Formula  Space group  System  Method  Remark  Result  measured
RuRh2  I4/mmm, no. 139  -  LDA  -  calculated energy band gap 0.00 eV  -
ordered Ga0.875Al0.125Sb  R3m, no. 160  -  r²SCANh  -  calculated direct gap Eg,dir 0.881 eV  -
SrCaGe  F-43m, no. 216  -  HSE06  -  calculated direct gap Eg,dir 0.926 eV; hole effective mass mh* harmonically averaged over directions 0.575 mₑ; shear modulus (VRH average) 21.36 GPa; modulus of elasticity (Hill average) 52.90 GPa; single-crystal elastic constant C11 77.90 GPa; single-crystal elastic constant C12 11.54 GPa  -
SrAg5  F-43m, no. 216  -  r2SCAN  -  DOS within ~0.2 eV of EF 0.444 states/eV per atom  -
Pb2Cd3S3Te2  R3m, no. 160  -  revM06  -  calculated energy band gap 2.02 eV  -
monoclinic Ba2BiTaO6  -  -  OFR2  -  formation energy per atom -2.65 eV per atom  -
TiSnS3Se  Cm, no. 8  -  rVV10  -  volume 22.9 Å³ per atom  -
Si7C  Pmm2, no. 25  under uniaxial strain of +1.2% in the [010] direction  r2SCAN  without LO-TO splitting  highest phonon wavenumber at q = 0 (without LO–TO splitting) 691 cm-1  -
bismuth oxyselenide (Bi2O2Se)  I4/mmm, no. 139  sheared by +1.5% between the [001] and [110] axes  r2SCAN  -  calculated direct gap Eg,dir 1.784 eV  -
HfPtCuIn  F-43m, no. 216  -  LDA  -  DOS within ~0.2 eV of EF 0.359 states/eV per atom; ⟨vF⟩ 4.703 10⁵ m/s  -
GeTe  P3m1  -  r²SCAN+rVV10  -  volume 30.7 Å³ per atom  GeTe (Fm-3m): volume 27.16 Å³/atom (diffraction)
ordered ZnSe0.5S0.5  P-4m2, no. 115  superlattice period 3 + 3  r2SCAN  -  density 4.756 g cm⁻³; average distance from each atom to its closest neighbor 2.387 Å; lattice constant a 3.911 Å; unit-cell edge length c 16.56 Å; mean nearest-neighbour (NN) distance of sulfur for a coordination number of 4 2.351 Å; mean nearest-neighbour (NN) distance of selenium for a coordination number of 4 2.437 Å  -
delafossite AgInO2  R-3m  -  PET-OMAD-S+D3(BJ) (machine-learned potential)  -  κl,avg (300 K) 13.57 W/m·K; basal-plane (⊥ c) lattice thermal conductivity at T = 300 K 11.95 W/m·K; κph ∥ c at 300 K 16.82 W/m·K; directionally averaged lattice thermal conductivity at 300 K without isotope scattering 13.63 W/m·K  -
Ba2InO3Br  P4/nmm, no. 129  -  PBEsol  -  lowest optical-branch frequency at the BZ center (negative for an imaginary mode) 37.38 cm-1; mean clamped-ion dielectric constant 4.450; zero-frequency electronic refractive index (directional average) 2.110  -
C54 titanium digermanide  -  (001) biaxial strain, ε∥ = +1%, ε⊥ = 0  r2SCAN  -  DOS within ~0.2 eV of EF 0.337 states/eV per atom; E(ε) − E(0) 2.432 meV atom⁻¹; average of the two in-plane principal stresses (tension taken as positive) 2.454 GPa  -
InAlAsBi  P2221, no. 17  -  PBEsol  -  incompressibility 49 GPa  -